{"compound": "Ti2PtZn", "space_group": "P4mm", "method": "LDA", "theoretical band gap [eV]": 0.0}
{"compound": "HfGe2SiO8", "space_group": "C222, #21", "method": "PBE", "remark": "doubtful", "hole mass (harmonic mean over directions) [m_e]": 2.157}
{"compound": "PbZrO3", "space_group": "Amm2, #38", "method": "PBE", "energy relative to the Pnma structure [meV/atom]": -2.02}
{"compound": "klockmannite CuSe", "space_group": "P63/mmc", "system": "+1.6% uniaxial strain along [0001]", "method": "PET-OMat-S (machine-learned potential)", "energy relative to the unstrained cell [meV/atom]": 1.758, "uniaxial stress, positive in tension [GPa]": 1.710}
{"compound": "Ba2NI", "space_group": "R-3m, #166", "method": "SevenNet-0 (machine-learned potential)", "shear modulus (Hill average) [GPa]": 14.41, "Young's modulus (Hill average) [GPa]": 38.18, "elastic constant C11 [GPa]": 52.39, "elastic constant C12 [GPa]": 27.36, "elastic constant C13 [GPa]": 26.70, "elastic constant C33 [GPa]": 62.22}
{"compound": "FeAl", "space_group": "Pm-3m", "expt.": "ordered moment 0 μB (for Fe)", "method": "RPBE", "density of states within about 0.2 eV of the Fermi level [states/eV per atom]": 1.116, "spin polarisation near the Fermi level [%]": -76.48, "largest spin moment on one atom [μB]": 0.771}
{"compound": "zinc-blende AlP", "space_group": "F-43m, #216", "system": "(110) plane strained biaxially by +2.4%, remaining dimensions unchanged", "expt.": "unstrained AlP (F-43m): smallest direct gap 3.6 eV (298 K)", "method": "PBEsol0", "theoretical smallest direct gap [eV]": 4.012}
{"compound": "GdCo2Si2", "space_group": "I4/mmm, #139", "system": "+2.4% [001] uniaxial strain, lateral dimensions fixed", "method": "PBE", "density of states within about 0.2 eV of the Fermi level [states/eV per atom]": 0.584, "spin polarisation near the Fermi level [%]": 5.51, "largest spin moment on one atom [μB]": 6.797, "energy relative to the unstrained cell [meV/atom]": 5.209, "uniaxial stress, positive in tension [GPa]": 4.707}
{"compound": "ScZnAlO4", "space_group": "R3m, #160", "method": "MACE-MPA-0 (machine-learned potential)", "volume [Å³/atom]": 11}
{"compound": "fluorite-type TiH2", "system": "under uniaxial strain of -2.4% in the [111] direction", "method": "r2SCAN", "lowest optical phonon at the zone centre (negative if imaginary) [cm⁻¹]": 1058}
{"compound": "Mo3NbS4Se4", "space_group": "P3m1", "method": "PBE", "remark": "doubtful: it includes the strain energy of another functional's geometry", "formation energy [eV/atom]": -0.8}
{"compound": "zinc-blende MgO", "expt.": "MgO (Fm-3m): volume 9.31 Å³/atom (296 K, diffraction)", "method": "PW91", "volume [Å³/atom]": 12}
{"compound": "AlB3N4", "space_group": "Imm2, #44", "system": "at 8 GPa", "method": "PBE+D3", "remark": "doubtful", "hole mass (harmonic mean over directions) [m_e]": 1.122}
{"compound": "half-Heusler LiMgP", "space_group": "F-43m", "method": "PBE+D3", "volume [Å³/atom]": 18}
{"compound": "LaScTe3", "space_group": "P3m1, #156", "method": "PBE+D3(BJ)", "shear modulus (Hill average) [GPa]": 4.75, "Young's modulus (Hill average) [GPa]": 13.40, "elastic constant C11 [GPa]": 37.14, "elastic constant C12 [GPa]": 19.58, "elastic constant C13 [GPa]": 20.09}
{"compound": "Li2O", "space_group": "Fm-3m", "method": "LDA", "Poisson's ratio (Hill average)": 0.170, "longitudinal speed of sound in a polycrystal [km/s]": 9.582, "transverse speed of sound in a polycrystal [km/s]": 6.041, "elastic Debye temperature [K]": 1008}
{"compound": "rhombohedral perovskite CsGeBr3", "system": "biaxially strained by +1% in the (0001) plane", "method": "PBE", "strain normal to the (0001) plane [%]": -1.131}
{"compound": "B2 MgAg", "space_group": "Pm-3m", "system": "+3% uniaxial strain along [110], other dimensions held", "method": "EAM (force field)", "lowest optical phonon at the zone centre (negative if imaginary) [cm⁻¹]": 207.9}
{"compound": "MoSTe", "system": "2D sheet", "method": "HSE06@PBE", "theoretical smallest direct gap [eV]": 2.032}
{"compound": "Ba3SnTi2O9", "space_group": "P4/mmm", "system": "at 15 GPa", "method": "r2SCAN", "density [g/cm³]": 6.933, "mean distance to the nearest neighbour [Å]": 2.116, "mean distance from the Sn site to its 6 nearest neighbours [Å]": 2.002}
{"compound": "ZnCNi3", "space_group": "Pm-3m, #221", "system": "keeping the MgCNi3 lattice", "method": "PBEsol", "mean distance to the nearest neighbour [Å]": 2.043, "mean distance from the Zn site to its 12 nearest neighbours [Å]": 2.668}
{"compound": "CaHF", "space_group": "F-43m, #216", "method": "LAK", "volume [Å³/atom]": 14}
{"compound": "hexagonal-diamond Ge", "space_group": "P63/mmc", "method": "HSE06", "theoretical band gap [eV]": 0.3}
{"compound": "Zn2SO4", "space_group": "P2/c, #13", "method": "LDA", "electron effective mass [m_e]": 0.39}
{"compound": "SnGeSi4O12", "space_group": "C2, #5", "system": "biaxially strained by -1.6% in the (001) plane", "method": "HSE06@PBE", "theoretical smallest direct gap [eV]": 5.720}
{"compound": "LiBaP", "space_group": "P-62m", "method": "PBE+D3(BJ)", "volume [Å³/atom]": 25}
{"compound": "ordered Ga0.75Al0.25N", "space_group": "Pm, #6", "expt.": "Ga0.75Al0.25N (alloy, amorphous): optical gap 4.1 eV (film, from transmission cutoff near 300 nm, UV-visible transmission)", "method": "GW (G0W0@PBE)", "theoretical band gap [eV]": 3.7}
{"compound": "ordered Ge0.5Si0.5C", "space_group": "R3m, #160", "system": "biaxially strained by +1% in the (11-20) plane", "method": "GFN1-xTB (tight binding)", "theoretical band gap [eV]": 2.0}
{"compound": "Y5Ni2Bi", "space_group": "I4/mcm, #140", "method": "PBE", "formation energy [eV/atom]": -0.5}
{"compound": "Ta", "space_group": "Im-3m, #229", "method": "PW91", "density of states within about 0.2 eV of the Fermi level [states/eV per atom]": 1.364, "mean Fermi velocity [10⁵ m/s]": 5.847}
{"compound": "vacancy-ordered double perovskite Cs2TeCl6", "space_group": "Fm-3m, #225", "system": "under uniaxial strain of -0.5% in the [110] direction", "method": "LDA", "remark": "doubtful", "electron effective mass [m_e]": 0.48}
{"compound": "wurtzite InAs", "system": "biaxially strained by -2% in the (0001) plane", "expt.": "unstrained InAs (F-43m): volume 27.79 Å³/atom (diffraction)", "method": "PBEsol", "volume [Å³/atom]": 27}